DFT results

Compound	Space group	System	Method	Remark	Result	observed
Ag2In2GeSe6	Cc, no. 9	-	DFT-HSE06	-	theoretical width of the largest electronic gap close to EF 1.497 eV; theoretical electronic gap between occupied and empty levels 1.497 eV	band gap 1.55 eV (300 K, optical absorption edge)
LiN3	C2/m, no. 12	-	M05	-	theoretical width of the largest electronic gap close to EF 6.116 eV; theoretical electronic gap between occupied and empty levels 6.116 eV	-
SrSnO3	Imma, no. 74	-	B3LYP+SOC	-	theoretical width of the largest electronic gap close to EF 3.498 eV; theoretical electronic gap between occupied and empty levels 3.498 eV	SrSnO3 (orthorhombic perovskite, Pnma): band gap 4.27 eV (indirect)
Sr2SnO4	P42/ncm	-	DFT-HSE06	-	theoretical width of the largest electronic gap close to EF 4.524 eV; theoretical electronic gap between occupied and empty levels 4.524 eV	Sr2SnO4 (Cmce): optical gap 4.6 eV (roughly, at an unstated temperature, by optical absorption)
MgAl4O7	C2/c, no. 15	neutral Al interstitial (Al_{i}), 48-atom supercell	r2SCAN+D3(BJ)-ATM	-	theoretical width of the largest electronic gap close to EF 2.001 eV; theoretical electronic gap between occupied and empty levels 1.116 eV	-
ordered AlP0.2Sb0.8	Cm, no. 8	S substitutional on P (S_{P}), 1 of 5 replaced	DFT-PBEsol	-	theoretical width of the largest electronic gap close to EF 0.498 eV; theoretical electronic gap between occupied and empty levels 0.000 eV	-
Cd3Hg4STe6	P1, no. 1	Zn substitutional on Hg (Zn_{Hg}) (site 2 of 4), 1 of 8 replaced	DFT-HSE06	-	theoretical width of the largest electronic gap close to EF 0.696 eV; theoretical electronic gap between occupied and empty levels 0.696 eV	-
rhombohedral LiNbO3	R3c, no. 161	Se substitutional on O (Se_{O}), 1 of 24 replaced	r2SCAN0	doubtful: the cell isn't fully relaxed	theoretical width of the largest electronic gap close to EF 3.732 eV; theoretical electronic gap between occupied and empty levels 3.732 eV	undoped LiNbO3 (trigonal, R3c): band gap 4.2 eV (single crystal)
ordered Mg0.25Cd0.5Hg0.25S	Pm, no. 6	-	PBEsol+D3(BJ)	-	theoretical width of the largest electronic gap close to EF 1.017 eV; theoretical electronic gap between occupied and empty levels 1.017 eV	-
K4BeP2	R-3m	As substituting for P, 1 in 14	DFT-PBEsol	-	theoretical width of the largest electronic gap close to EF 1.145 eV; theoretical electronic gap between occupied and empty levels 1.145 eV	-
ordered In1.5Al1.5BN4	Cmm2, no. 35	-	r2SCANh	-	theoretical width of the largest electronic gap close to EF 2.231 eV; theoretical electronic gap between occupied and empty levels 2.231 eV	-
ScAl2B3N6	Cm, no. 8	O substitutional on N (O_{N}) (site 3 of 6), 16.7% O-doped	rev-vdW-DF2	doubtful: the moment doesn't fit the electron count, so bands are partly filled on this k-mesh	theoretical width of the largest electronic gap close to EF 1.062 eV; theoretical electronic gap between occupied and empty levels 0.000 eV	-
KNdW2O8	C2/m, no. 12	neutral W monovacancy (V_{W}) (4-fold site), 24-atom supercell	DFT-HSE06	doubtful: the result may owe much to the strain of another method's geometry	theoretical width of the largest electronic gap close to EF 3.230 eV; theoretical electronic gap between occupied and empty levels 3.230 eV	-
LuSb2O4Cl	P4/mmm, no. 123	-	SCAN0	-	theoretical width of the largest electronic gap close to EF 2.645 eV; theoretical electronic gap between occupied and empty levels 2.645 eV	-
ordered In0.5Ga0.25Al0.25N	Amm2, no. 38	-	revPBE0	-	theoretical width of the largest electronic gap close to EF 2.518 eV; theoretical electronic gap between occupied and empty levels 2.518 eV	-
wurtzite GaP	P63mc, no. 186	Rh substitutional on Ga (Rh_{Ga}), 1 of 18 replaced	DFT-HSE06	-	theoretical width of the largest electronic gap close to EF 0.766 eV; theoretical electronic gap between occupied and empty levels 0.000 eV	GaP (P63mc): band gap 2.19 eV (nanostructure, film, 10 K, photoluminescence excitation)
ordered HfSnS2.5Se1.5	Pm, no. 6	neutral Se monovacancy (V_{Se}) (site 3 of 3), 24-atom supercell	r2SCAN0	doubtful: the moment doesn't fit the electron count, so bands are partly filled on this k-mesh	theoretical width of the largest electronic gap close to EF 0.547 eV; theoretical electronic gap between occupied and empty levels 0.000 eV; net spin magnetic moment per cell 1 μB; largest atomic spin magnetic moment 0.178 μB	-
B2PAs	Cm	neutral As-on-P antisite, under +1.2% of biaxial strain in the (10-10) plane ({211} on the underlying cubic axes), 36-atom cell	DFT-HSE06	-	theoretical width of the largest electronic gap close to EF 1.603 eV; theoretical electronic gap between occupied and empty levels 1.603 eV	-
Mg2SiO4	Fd-3m, no. 227	Te substitutional on Si (Te_{Si}), 1 of 8 replaced	LDA+U	-	theoretical width of the largest electronic gap close to EF 3.204 eV; theoretical electronic gap between occupied and empty levels 3.204 eV	undoped Mg2SiO4 (forsterite, Pnma): band gap 8.4 eV (single crystal)
ordered LiIn0.5Al0.5Se2	I-42m, no. 121	neutral Li monovacancy (V_{Li}), 40-atom supercell	HSEsol	-	theoretical width of the largest electronic gap close to EF 1.994 eV; theoretical electronic gap between occupied and empty levels 0.000 eV; net spin magnetic moment per cell 1 μB; largest atomic spin magnetic moment 0.132 μB	-
Ag3PTe4	Pmn21, no. 31	Br substitutional on Te (Br_{Te}) (site 3 of 3), 12.5% Br-doped	DFT-PBEsol	-	theoretical width of the largest electronic gap close to EF 0.338 eV; theoretical electronic gap between occupied and empty levels 0.000 eV	-
AgMnInTe3	P1, no. 1	-	M06-SX	-	theoretical width of the largest electronic gap close to EF 1.421 eV; theoretical electronic gap between occupied and empty levels 1.421 eV; largest atomic spin magnetic moment 4.520 μB	-
chalcopyrite AgInS2	I-42d, no. 122	Al substitutional on In (Al_{In}), 1 of 8 replaced	r2SCAN+D3(BJ)	-	theoretical width of the largest electronic gap close to EF 1.027 eV; theoretical electronic gap between occupied and empty levels 1.027 eV	undoped AgInS2 (I-42d): band gap 1.86 eV (300 K, polarized electroreflectance)
ordered Cd0.75Hg0.25Se0.5Te0.5	Pm, no. 6	-	DFT-HSE06	-	theoretical width of the largest electronic gap close to EF 0.534 eV; theoretical electronic gap between occupied and empty levels 0.534 eV	-